Be2Ac2SiO7 (P-421m) by DFT (r2SCAN) => n(Ac 6d) per atom summed over filled states 1.0, band center ε_6d − E_VBM of occupied Ac states -2.64 eV, n(Ac 5f) per atom summed over filled states 0.4, band center ε_5f − E_VBM of occupied Ac states -2.26 eV, n(Si 3p) per atom summed over filled states 0.9, band center ε_3p − E_VBM of occupied Si states -4.62 eV
C8H12Br4Se (P-1) by r2SCAN+rVV10 shifted to the HSE06 gap => refractive index extrapolated to infinite wavelength 2.01, optical permittivity ε_opt 4.05, n(589 nm) 2.13, long-wavelength refractive-index anisotropy 0.550, birefringence (λ = 589 nm) 0.762, direct absorption onset at α = 1 μm⁻¹ 3.45 eV
PuCu2LaO2S2 (P4mm) by DFT (r2SCAN) => minimum Pu–O interatomic distance 2.31 Å, minimum La–O interatomic distance 2.36 Å, minimum Cu–S interatomic distance 2.38 Å
C14H14CuN4O6 (P-1) by r2SCAN+rVV10 => volume 9.7 A^3/atom [measured: volume 10.38 Å³/atom (200 K, diffraction)]
UAc2TlS6 (R3) by r2SCAN+rVV10 => theoretical band-gap energy 1.17 eV
PuTl2KCl6 (P21/c) by r2SCAN+U => Bader volume averaged over K sites 21.5 Å^3, Bader volume averaged over Tl sites 33.4 Å^3, Bader volume averaged over Pu sites 20.4 Å^3, Bader volume averaged over Cl sites 35.3 Å^3
ZnRu5Si4 (P4/mmm) by DFT (r2SCAN) => formation energy per atom -0.57 eV atom⁻¹
InNa2K3Br6 (C2/m) by r2SCAN+rVV10 => energy above hull (E_hull) 33 meV atom⁻¹, cohesive energy (E_coh) 3.06 eV atom⁻¹, ρ 3.28 g/cm³